Calculated properties

r²SCAN run on rhombohedral MnFeCo3Ni3 intermetallic [R-3m] finished: density of electronic states g(E) within roughly 0.2 eV on either side of the Fermi level = 0.648 states/eV per atom, spin polarization near EF = -57.02 %, max. atomic spin moment ms = 3.338 μB
GGA-PBE run on Sc4COCl4, ultrathin sheet, biaxial in-plane strain ε = +1.5% finished: density of electronic states g(E) within roughly 0.2 eV on either side of the Fermi level = 0.319 states/eV per atom
GGA-PBEsol run on monoclinic CaPbZrTiO6 [Pm], under biaxial strain of +1% in the (010) plane finished: energy relative to the unstrained structure = 1.266 meV/atom, avg. in-plane stress (+ = tension) = 1.563 GPa
GGA-PBE run on orthorhombic TaW2 intermetallic [Fmmm], +2.4% strain along [001], no Poisson relaxation finished: density of electronic states g(E) within roughly 0.2 eV on either side of the Fermi level = 0.463 states/eV per atom, average Fermi velocity = 7.416 10⁵ m/s
PET-OMAD-S+D3(BJ) (machine-learned potential) run on trigonal InGa3Se3S [P3m1], biaxially strained by +2.25% in the (0001) plane, cell otherwise fixed finished: energy relative to the unstrained structure = 8.338 meV/atom, avg. in-plane stress (+ = tension) = 2.444 GPa
GGA-PBE run on YI3 (yttrium iodide), ultrathin sheet finished: computed minimum direct energy gap = 3.166 eV
GGA-PBEsol run on orthorhombic In2NP [Pmc2_1], ε_[100] = -2%, uniaxial (remark: without LO-TO splitting) finished: highest optical phonon frequency at Γ = 514 cm⁻¹
r²SCAN+D4 run on CuAl3 [Pm-3m] finished: density of electronic states g(E) within roughly 0.2 eV on either side of the Fermi level = 0.342 states/eV per atom, average Fermi velocity = 12.48 10⁵ m/s, total energy with respect to the C2/m structure = 17.93 meV/atom
GGA-PBEsol run on trigonal indium gallium aluminum nitride InGa3Al2N6 [P3m1] finished: volume per atom = 12 A^3/atom
GGA-PBE run on rhombohedral cobalt nickel germanide CoNiGe4 [R-3m] (remark: doubtful: it includes the strain energy of another functional's geometry) finished: formation energy = -0.2 eV/atom
GGA-PBE run on orthorhombic TiTaNbRu3 intermetallic [Pmm2], under an applied pressure of 8 GPa finished: density of electronic states g(E) within roughly 0.4 eV on either side of the Fermi level = 0.780 states/eV per atom
r²SCAN run on fcc platinum finished: density of electronic states g(E) within roughly 0.2 eV on either side of the Fermi level = 1.792 states/eV per atom, average Fermi velocity = 4.224 10⁵ m/s
LDA run on InSbSTe2, ultrathin sheet (remark: doubtful) finished: electron affinity = 5.6 eV
Stillinger-Weber (force field) run on rhombohedral ordered HgSe0.5Te0.5 [R3m] finished: volume per atom = 31 A^3/atom
rigid-ion Morse (force field) run on rhombohedral magnesium zinc oxide Mg4Zn3O7 [R3m], under an applied pressure of 4 GPa finished: volume per atom = 9 A^3/atom
revPBE run on trigonal AuSbTe2 [P3m1] finished: density of electronic states g(E) within roughly 0.2 eV on either side of the Fermi level = 0.304 states/eV per atom
MACE-MPA-0 (machine-learned potential) run on trigonal magnesium mercury zinc oxide Mg3HgZn2O6 [P3m1] finished: volume per atom = 13 A^3/atom
PET-OMat-S (machine-learned potential) run on monoclinic potassium iron selenide KFeSe2 [C2/c], under biaxial strain of +3% in the (001) plane (remark: not the ground state) finished: volume per atom = 29 A^3/atom
GGA-PBEsol run on trigonal ordered Ga0.5Al0.5As [P3m1] finished: B0 = 71 GPa
GGA-PBEsol run on orthorhombic hafnium niobium oxide HfNb3O8 [Pmmm], under biaxial strain of -0.8% in the (001) plane finished: density of electronic states g(E) within roughly 0.4 eV on either side of the Fermi level = 0.425 states/eV per atom, energy relative to the unstrained structure = 2.805 meV/atom, avg. in-plane stress (+ = tension) = -4.667 GPa
MACE-MPA-0 (machine-learned potential) run on H2MnO2, ultrathin sheet, biaxial in-plane strain ε = -1% (remark: without LO-TO splitting) finished: highest optical phonon frequency at Γ = 3720 cm⁻¹
MACE-MPA-0 (machine-learned potential) run on wurtzite aluminum nitride [P6_3mc], under biaxial strain of -1.5% in the (0001) plane finished: volume per atom = 10 A^3/atom [measured: unstrained AlN (P63mc): volume 10.43 Å³/atom (diffraction)]
LDA run on Tl2ClI [Amm2], -3% uniaxial strain along [100] finished: me* = 0.31 m_e
MACE-MPA-0 (machine-learned potential) run on tetragonal barium strontium zirconium oxide BaSrZr2O6 [P4/mmm], +1.6% strain along [100], no Poisson relaxation finished: energy relative to the unstrained structure = 3.403 meV/atom, tension-positive uniaxial stress = 4.386 GPa
GFN1-xTB (tight binding) run on GeSi5C6 [P31m], on the lattice of SnSi5C6 finished: computed minimum direct energy gap = 2.835 eV
GGA-PBEsol run on LaScO3 [P2/m] finished: formation energy = -3.6 eV/atom
LDA run on trigonal AlBN2 [P3m1], under biaxial strain of -1.2% in the (0001) plane finished: volume per atom = 8 A^3/atom
GGA-PBE run on MnGeO4 [Cmmm], +2% biaxial strain in the (001) plane, other dimensions held finished: mean distance to the closest neighbouring atom = 1.901 Å, shortest center-to-vertex distance in the Ge coordination polyhedron = 1.901 Å, first-shell Ge bond distance (max.) = 2.003 Å
HSE06@PBE run on cubic BaCaYAsO6 [F-43m] finished: computed energy gap = 5.2 eV
RPBE run on tetragonal lead aluminum titanium oxide PbAl2TiO6 [I-42m] (remark: doubtful) finished: hole effective mass (harmonic mean over directions) = 1.189 m_e
GGA-PBE run on monoclinic Sc2InGaAl2N6 [C2] finished: computed energy gap = 2.0 eV
EAM (force field) run on AuTa [P4/mmm], on the lattice of AuCu finished: lowest ω_opt(Γ) (< 0 if imaginary) = 150.5 cm⁻¹